Calculated properties

[r2SCAN+rVV10] SmHIBr (space group R3m): volume = 25.4 Å³ per atom
[r2SCAN+rVV10] CuTlAsBr6 (space group C2, monoclinic): volume = 30.3 Å³ per atom
[r2SCAN+rVV10] In2BaP2 (space group P6_3/mmc, hexagonal): volume = 27.7 Å³ per atom; vs observed: In2BaP2 (P21/m): volume 26.92 Å³/atom (90 K, diffraction)
[r2SCAN] LaNiAuGe2 (space group I-4m2): volume = 19.1 Å³ per atom
[r2SCAN] CaRuAl4Si2 (space group P4/mmm): volume = 17.8 Å³ per atom
[r2SCAN] Rb2AsOF5 (space group I4mm, tetragonal): volume = 17.4 Å³ per atom
[r2SCAN+U] PuBa2CsO5 (space group Immm, orthorhombic): volume = 20.0 Å³ per atom
[r2SCAN] SnPd3Mg (space group C2/c, monoclinic): volume = 16.3 Å³ per atom
[r2SCAN+U] SrCaNiP2O8 (space group P-1, triclinic): volume = 12.5 Å³ per atom
[r2SCAN+rVV10] AlZnRbAs2 (space group Cmme, orthorhombic): volume = 26.6 Å³ per atom
[r2SCAN+rVV10] LuCa3Sb3 (space group Cc, monoclinic): volume = 28.8 Å³ per atom
[r2SCAN] Y4PdSn3 (space group Pmm2): volume = 26.5 Å³ per atom
[r2SCAN] RuAcSbO (space group P4/nmm, tetragonal): volume = 21.5 Å³ per atom
[r2SCAN] In5Ti3 (space group Pmmm, orthorhombic): volume = 20.1 Å³ per atom
[r2SCAN] Pt6Sr2GeP (space group Pmmn, orthorhombic): volume = 19.7 Å³ per atom
[r2SCAN] Cs2Rb2PtO4 (space group C2/m): volume = 22.7 Å³ per atom
[r2SCAN] InRuZr2 (space group P2/m, monoclinic): volume = 19.9 Å³ per atom
[r2SCAN] GaMgCa (space group P-62m, hexagonal): volume = 24.2 Å³ per atom
[r2SCAN] NbCoB (space group P-62m): volume = 11.0 Å³ per atom
[r2SCAN] Ga2Gd3 (space group I4/mcm, tetragonal): volume = 25.9 Å³ per atom; vs observed: volume 25.62 Å³/atom (diffraction)
[r2SCAN+rVV10] BiSb (space group Pmma): volume = 33.3 Å³ per atom
[r2SCAN] GaAuFr (space group Cmce, orthorhombic): volume = 36.5 Å³ per atom
[r2SCAN+rVV10] AgCu3Ba2Sb4 (space group P-4m2, tetragonal): volume = 24.1 Å³ per atom
[r2SCAN] PbCo6Y12 (space group Im-3, cubic): volume = 24.3 Å³ per atom
[r2SCAN+rVV10] AcTl5Se4 (space group C2/m, monoclinic): volume = 32.3 Å³ per atom
[r2SCAN+U] PuFeLi2O6 (space group R3, rhombohedral): volume = 10.7 Å³ per atom
[r2SCAN+rVV10] C19H11NO2RuS (space group P-1): volume = 10.8 Å³ per atom
[r2SCAN+rVV10] CsAgCdTe2 (space group I-4m2): volume = 33.1 Å³ per atom
[r2SCAN] RuNi3V2 (space group Cmmm, orthorhombic): volume = 11.8 Å³ per atom
[r2SCAN] LaMgAgSn2 (space group I-4m2): volume = 25.6 Å³ per atom
[r2SCAN+rVV10] CsNiPaS3 (space group P21/m): volume = 26.2 Å³ per atom
[r2SCAN] Rh2Co (space group P-3m1, trigonal): volume = 13.0 Å³ per atom